DFT results

When AlCNi3 (space group Pm-3m) (in the MgCNi3 lattice) is calculated with PBEsol, the computed bandgap is 0.00 eV.
When ZnFe2Se4 (space group Fd-3m) is calculated with MACE-MPA-0 (machine-learned potential), the lowest zone-center optical phonon frequency (negative if imaginary) is 76.76 1/cm.
When YScN2 (space group R-3m) (in the ScInN2 lattice) is calculated with r2SCAN, the avg. NN distance rNN is 2.283 angstrom and the average nearest-neighbor distance at the 6-coordinate Y site is 2.342 angstrom.
We ran PBE on Al5Nb (space group P6322) (under uniaxial strain of -0.8% in the [0001] direction) and found that its unit cell dimension a is 5.022 angstrom, its c lattice constant is 8.978 angstrom, its ρ is 3.858 g/cm³, its avg. NN distance rNN is 2.797 angstrom, its shortest center-to-vertex distance in the Al coordination polyhedron is 2.794 angstrom and its maximum distance from Al to its first-shell neighbors is 2.934 angstrom.
When RuZrBa2O6 (space group P4/mmm) is calculated with SevenNet-0 (machine-learned potential) (remark: not the ground state), the lowest zone-center optical phonon frequency (negative if imaginary) is 74.65 1/cm.
When cubic VCaO3 (space group Pm-3m) is calculated with vdW-DF, the atomic volume is 11.3 A^3/atom.
When ordered GaP0.25As0.5Sb0.25 (space group Amm2) (under uniaxial strain of +2% in the [010] direction) is calculated with PBE, the unit cell dimension a is 4.105 angstrom, the cell length b is 8.393 angstrom, the c lattice constant is 11.52 angstrom, the ρ is 4.865 g/cm³, the avg. NN distance rNN is 2.477 angstrom and the shortest center-to-vertex distance in the Sb coordination polyhedron is 2.593 angstrom.
When cadmium carbodiimide (CdCN2) (space group R-3m) is calculated with HSE06@PBE, the computed bandgap is 3.54 eV.
When a sheet of Sn5ZnO6 is calculated with PBE (remark: doubtful), the VBM depth below vacuum is 4.73 eV.
We ran PBE on AlGaInAs3 (space group P3m1) (remark: doubtful) and found that its elastic stiffness c44 is 28.62 GPa, its Poisson's ratio (Hill) is 0.274, its empirical-model Hv is 4.531 GPa, its longitudinal acoustic velocity (polycrystalline average) is 4.517 km s⁻¹, its transverse elastic wave velocity in the polycrystal is 2.522 km s⁻¹ and its Debye temperature ΘD from the average sound velocity is 283.6 K.
We ran MACE-MPA-0 (machine-learned potential) on Pb2TiSnO6 (space group Pmm2) (remark: without LO-TO splitting) and found that its top zone-centre optical mode is 681 1/cm.
Experimentally, Co (Fm-3m) has a saturation moment per atom of 1.75 μB (fcc). We ran r2SCAN on fcc cobalt metal and found that its magnetization M is 1.83 μ_B/atom.
When ordered PbGe0.5Si0.5O4 (space group Cmm2) is calculated with PBEsol, the atomic volume is 11.2 A^3/atom.
We ran EAM (force field) on NiCo5Fe6 (space group Cmmm) (under biaxial strain of +1% in the (001) plane) and found that its elastic strain energy is 0.823 meV atom⁻¹ and its mean in-plane stress σ∥ (positive = tensile) is 1.188 GPa.
When Mg3Zn5S7Se (space group P3m1) (+1% biaxial strain in the (11-20) plane) is calculated with PET-OMat-S (machine-learned potential), the atomic volume is 22.0 A^3/atom.
When rock-salt LuS (space group Fm-3m) (-1% biaxial strain in the (110) plane) is calculated with PBE+D3(BJ), the computed bandgap is 0.00 eV.
We ran Stillinger-Weber (force field) on ordered Hg0.5Cd0.5S (space group P3m1) and found that its modulus of rigidity (Hill average) is 32.37 GPa, its Young's modulus E in the Hill approximation is 83.23 GPa, its elastic stiffness c11 is 110.1 GPa, its elastic stiffness c12 is 43.64 GPa, its elastic stiffness c13 is 39.90 GPa and its elastic stiffness c33 is 115.4 GPa.
When ordered CdSe0.5Te0.5 (space group R3m) is calculated with HSE06, the computed min. direct gap is 1.100 eV.
We ran PET-OMat-S (machine-learned potential) on Co2PdSi6 (space group P-3m1) and found that its atomic volume is 13.9 A^3/atom.
When TaWS4 (space group P-3m1) is calculated with PBE+D3(BJ), the atomic volume is 18.1 A^3/atom.
We ran HSE06@PBE on Mg2BaP2 (space group P-3m1) and found that its computed bandgap is 1.83 eV.
In experiments on unstrained ZrO2 (P21/c), the volume is 11.72 Å³/atom (diffraction). We ran SevenNet-l3i5+D3(BJ) (machine-learned potential) on m-zirconium(IV) oxide (under uniaxial strain of +1% in the [010] direction) and found that its atomic volume is 12.0 A^3/atom.
We ran LDA+U on sodium thiochromite (NaCrS2) (space group P-3m1) and found that its magnetization M is 0.75 μ_B/atom.
When Mo2NbN3 (space group P-6) (on the lattice of Ta2NbN3) is calculated with PBEsol, the DOS within ~0.2 eV of EF is 0.832 states/eV per atom.
When SnMgCSe (space group R3m) (under uniaxial strain of -2.4% in the [11-20] direction, other dimensions fixed) is calculated with RPBE, the elastic strain energy is 3.664 meV atom⁻¹ and the uniaxial stress (tension positive) is -2.132 GPa.
We ran PBE0@PBE on WCd2ZnN4 (space group Pc) (under biaxial strain of +0.75% in the (001) plane) and found that its computed bandgap is 3.18 eV.
When yttrium orthotantalate (YTaO4) (space group P21) is calculated with MACE-MPA-0 (machine-learned potential), the lowest zone-center optical phonon frequency (negative if imaginary) is 97.89 1/cm.
When CrNiRb3O4 (space group Cmcm) is calculated with PBE+U, the maximum site-projected spin moment is 2.880 μ_B.
When Zn3BeS4 (space group P3m1) is calculated with PBEsol (remark: without LO-TO splitting), the top zone-centre optical mode is 581 1/cm.
When PbSnGe2Si16 (space group Pm) is calculated with HSEsol (remark: doubtful: the step to a band edge, which was taken from another method's bands, may not hold here), the computed bandgap is 0.00 eV.
We ran PBEsol on MoHfCN (space group P3m1) (under biaxial strain of -1.5% in the (0001) plane) and found that its lattice strain Δd/d0 of the (0001) planes is 0.788 %.
We ran HSE06@PBE on In3GaH12 (space group R-3m) and found that its computed min. direct gap is 2.742 eV.